Ga2B2PSb3 in R3m was studied in DFT (PBE), where its ΔHf equals 0.15 eV/atom.

orthorhombic TaWN₂ in #25 was studied in DFT (PBE) (remark: doubtful: it includes the strain energy of another functional's geometry), where its ΔHf equals -0.61 eV/atom.

Within DFT-LDA, monoclinic MoReP₂Cl₂ in #8 (remark: doubtful: it includes the strain energy of another functional's geometry) is found to have a ΔHf of -0.27 eV/atom.

Within DFT (PBE), tetragonal MnAgAl₂ in #123 is found to have a ΔHf of -0.18 eV/atom.

As measured, RbBr (Fm-3m) has a formation enthalpy of -389.2 kJ/mol (298 K, thermochemical table). Within DFT (PBE), rock-salt RbBr in Fm-3m is found to have a ΔHf of -2.00 eV/atom.

tetragonal TiVC₂ in #123 was studied in PW91, where its ΔHf equals -0.68 eV/atom.

trigonal WSiC₂ in #156 was studied in DFT (PBEsol) (remark: doubtful: it includes the strain energy of another functional's geometry), where its ΔHf equals 0.25 eV/atom.

Within PET-MAD-S 1.6 (machine-learned potential), monoclinic Cu₆SnMoS₈ in #6 is found to have a ΔHf of -0.47 eV/atom.

orthorhombic InGaAlAs₃ in #44 was studied in PW91, where its ΔHf equals -0.36 eV/atom.

cubic OsMnCoSi in #216 was studied in r2SCAN meta-GGA, where its ΔHf equals -0.37 eV/atom.

Within DFT (PBEsol), tetragonal LaBiFe₂O₆ in #123 is found to have a ΔHf of -1.84 eV/atom.

Within revTPSS, monoclinic Sn₄S₂SeTe in #6 (remark: doubtful: it includes the strain energy of another functional's geometry) is found to have a ΔHf of -0.45 eV/atom.